First-principles data

| Compound | Symmetry | Case | observed | Theory | V/N [Å3/atom] |
|---|---|---|---|---|---|
| ZrTaSeTe₃ | P3m1 | - | - | DFT (LDA) | 25.2 |
| Zr2Se | P-3m1 | - | Zr2Se (Pnnm): volume 19.98 Å³/atom (diffraction) | DFT-PBEsol | 21.3 |
| MgPb₂I₆ | C2/m | +1.5% [010] uniaxial strain | - | PET-MAD-S 1.6+D3(BJ) (machine-learned potential) | 40.4 |
| Y3Au2Ga | P4/mmm | -0.75% uniaxial strain along [100] | - | DFT-PBEsol | 22.2 |
| PtAlSn | F4̄3m | - | - | PBEsol+SOC | 19.4 |
| Cd9Li | P4/mmm | - | - | DFT-PBEsol | 20.2 |
| HfNiZn2 | F-43m | - | - | DFT-PBEsol | 14.2 |
| SrMg₂P₂O₈ | R3̄ | - | - | MACE-MPA-0 (machine-learned potential) | 11.8 |
| Pt₅Ge | C2/m | - | - | DFT-r2SCAN | 15.4 |
| RbK₂ScBr₆ | R3 | - | - | r2SCAN+SOC | 37.9 |
| Ti3AlC | Pm-3m | -1.2% biaxial strain in the (001) plane | - | PET-MAD-S 1.6 (machine-learned potential) | 14.3 |
| IrSiGe | Pmn2₁ | - | - | DFT (LDA) | 16.0 |
| Ba₂MgAgAu₄Zn₄ | C2/m | - | - | DFT-HSE06 | 22.8 |
| RbCdYBr₃Cl₃ | P1 | - | - | PET-MAD-S 1.6 (machine-learned potential) | 35.3 |
| CsRb₂KH₄ | P4/mmm | (001)-plane biaxial strain: -3% | - | DFT-r2SCAN | 26.3 |
| LiBeSb | P4/nmm | - | LiBeSb (P63mc): volume 16.78 Å³/atom (diffraction) | DFT-r2SCAN | 17.0 |
| Nb3Ru2Mo2 | R-3m | - | - | PET-OMAD-S (machine-learned potential) | 15.6 |
| Mg₂HfO₄ | Fd3̄m | at 4 gigapascals | - | PET-MAD-S 1.6 (machine-learned potential) | 11.1 |
| Pt₂Cu | P6₃/mmc | - | - | DFT-r2SCAN | 14.2 |
| HfSTe | P6̄m2 | - | - | rVV10 | 26.4 |
| RbKSSe | P3m1 | - | - | DFT-HSE06 | 35.5 |
| ScTa5 | P-62m | - | - | LAK | 20.1 |
| CaGe₄O₉ | C2 | - | - | MACE-MPA-0 (machine-learned potential) | 12.6 |
| Pd4Sn | Cmmm | - | - | TM | 17.2 |